DFT results

We ran PBEsol+DMFT on a (110) slab of VIrAl2 (space group Fm-3m) (8.5 Å thick) and found that its computed electronic band gap is 0.00 eV. We ran PET-OMat-S (machine-learned potential) on Ca4Pt2Pd (space group R-3m) and found that its c44 is 25.09 GPa, its Poisson's ratio (Voigt–Reuss–Hill average) is 0.317, its longitudinal acoustic velocity (polycrystalline average) is 3.578 km s⁻¹, its transverse sound velocity v_t of the polycrystalline aggregate is 1.851 km s⁻¹ and its θ_D from the mean sound velocity is 212.5 K. When the (100) surface of Tl3ClBr2 (space group Immm) (11.5 Å film) is calculated with DFT-LDA (remark: doubtful: it includes the strain energy of another functional's geometry), the surface energy is 0.24 J/m². When a (110) slab of CaZnSn (space group F-43m) (11.7 Å thick) is calculated with GGA-PBEsol, the surface energy is 0.92 J/m². When a Zr dopant on a Sc site in ScNb2Al (space group P4/mmm) (1/8 substitution) is calculated with HSE06 hybrid DFT, the substitution energy E_sub is -0.12 eV. We ran r2SCAN+D3(BJ) on neutral H at an interstitial site in CdS (space group R3m) (cell size N_atoms = 24) (remark: doubtful: the moment doesn't fit the electron count, so bands are partly filled on this k-mesh) and found that its total magnetic moment per cell is 0.778 Bohr magnetons and its largest single-site spin moment (m_max) is 0.149 Bohr magnetons. In experiments on GaTe0.5Se0.5 (alloy, monoclinic, C2/m), the band gap is 1.8 eV (nanostructure, photoluminescence). We ran HSE06+D3 on an atomically thin sheet of ordered GaTe0.5Se0.5 (space group Pnma) (2L) and found that its computed electronic band gap is 1.95 eV. When a (110) slab of YSc2Al (space group P4mm) (11.7 Å thick) is calculated with WC, the computed electronic band gap is 0.00 eV. When a (110) slab of MnCo4Pd (space group P2/m) (6.6 Å thick) is calculated with r2SCAN meta-GGA, the WF is 4.31 eV. When an In dopant on a B site (site 3 of 3) in AlB6N7 (space group C2) (1/24 substitution) is calculated with PET-OMat-S (machine-learned potential) (remark: doubtful: the cell isn't fully relaxed), the substitution energy E_sub is 7.11 eV. We ran MACE-MPA-0 (machine-learned potential) on Ti substituting for Mn in MnTe2 (space group P-3m1) (1 in 9) (remark: doubtful: it includes the strain energy of another functional's geometry) and found that its substitution energy E_sub is -1.20 eV. When Ca2Zn3GaGe4 (space group C222) is calculated with optB88-vdW, the D(E) averaged from about 0.4 eV below to about 0.4 eV above E_F is 0.264 states/eV per atom. Experiment gives BiSeI (Pnma) an electron affinity of 4.1 eV (film, UPS ionisation energy minus the measured optical gap). When an atomically thin sheet of BiSeI (space group P21/m) (3L) is calculated with HSE12, the CBM depth below vacuum is 4.46 eV. When Ga substituting for Al (13-fold site) in Ti6Ir7Al16 (space group Fm-3m) (1 in 16) is calculated with SOGGA (remark: doubtful), the D(E) averaged from about 0.4 eV below to about 0.4 eV above E_F is 0.536 states/eV per atom. When Zn substituting for Au (next to 2 Ni and 6 Sn) in Ni2Au3CuSn6 (space group P-31m) (1 in 9) is calculated with HSE06 hybrid DFT, the D(E) averaged from about 0.4 eV below to about 0.4 eV above E_F is 0.315 states/eV per atom. When a (10-10) slab of MgLaAg2 (space group P63/mmc) (12.5 Å thick) is calculated with r2SCAN meta-GGA, the D(E) averaged from about 0.2 eV below to about 0.2 eV above E_F is 0.831 states/eV per atom. We ran r2SCAN meta-GGA on a Ga dopant on a Zn site in Ti2RuZn (space group P4/mmm) (1/8 substitution) and found that its substitution energy E_sub is -0.55 eV. We ran BLYP on a (010) slab of La4CSe3 (space group P2/c) (8.4 Å thick) and found that its WF is 2.30 eV. When PtCu (space group I41/amd) is calculated with WC (remark: doubtful: it includes the strain energy of another functional's geometry), the enthalpy of formation is -0.08 eV/atom. We ran PBEsol+DMFT on a neutral S vacancy defect (next to 2 Re and 1 V) in V2ReMoS8 (space group Pmm2) (cell size N_atoms = 24) and found that its largest long-lived d-shell local moment in the paramagnetic state is 0.273 Bohr magnetons and its max. instantaneous d moment is 1.803 Bohr magnetons. We ran vdW-DF3-opt1 on a (0001) slab of Mg3Au2Ag2 (space group R-3m) (20.1 Å thick) (remark: doubtful) and found that its D(E) averaged from about 0.2 eV below to about 0.2 eV above E_F is 0.269 states/eV per atom. When SnZnO2 (space group Pm) is calculated with HSE06 hybrid DFT, the computed direct band gap is 2.192 eV. We ran r2SCAN meta-GGA on a neutral Pd-on-Au antisite in Pd2AuAg2In2 (space group C2/m) (28-atom supercell, elemental reference states) and found that its ΔE_f is -0.38 eV. When MnSn4Te5 (space group I4) is calculated with PET-OMat-S (machine-learned potential) (remark: not the ground state), the c44 is 8.66 GPa, the Poisson's ratio (Voigt–Reuss–Hill average) is 0.281, the longitudinal acoustic velocity (polycrystalline average) is 3.010 km s⁻¹, the transverse sound velocity v_t of the polycrystalline aggregate is 1.661 km s⁻¹ and the θ_D from the mean sound velocity is 174.4 K. When a Bi dopant on a Se site in Te2Se (space group R3m) (1/16 substitution) is calculated with PET-OMat-S+D3(BJ) (machine-learned potential), the substitution energy E_sub is 0.34 eV. When Sc3Te2Se2 (space group C2/m) is calculated with MACE-MPA-0 (machine-learned potential), the compression modulus is 46 GPa. We ran DFT-LDA on the neutral Ge self-interstitial in ZrGe2Si3N8 (space group Cc) (28-atom supercell, elemental reference states) (remark: doubtful: it includes the strain energy of another functional's geometry) and found that its ΔE_f is 2.85 eV. We ran r2SCAN meta-GGA on a (010) slab of InAl2Sb3 (space group Imm2) (13.3 Å thick) and found that its surface energy is 0.63 J/m². When Sc6Ir3RhSn2 (space group I4mm) is calculated with GGA-PBEsol, the computed electronic band gap is 0.00 eV. When a neutral Al-on-B antisite in GaAlBN3 (space group Cmc21) (cell size N_atoms = 24) is calculated with EV93, the computed widest gap in the density of states around E_F is 3.878 eV and the computed occupied-unoccupied gap is 3.878 eV. When Ni3Ge4 (space group C2/m) is calculated with DFT-LDA, the D(E) averaged from about 0.4 eV below to about 0.4 eV above E_F is 0.388 states/eV per atom. When a Be dopant on an Al site in Ta2AlC MAX phase (x_Be = 25%) is calculated with r2SCAN meta-GGA, the lattice parameter a is 3.088 Å, the c-axis lattice parameter is 13.54 Å, the mean dopant–neighbour distance over the 12 closest atoms is 2.834 Å and the volumetric strain based on volume per atom is -2.029 %.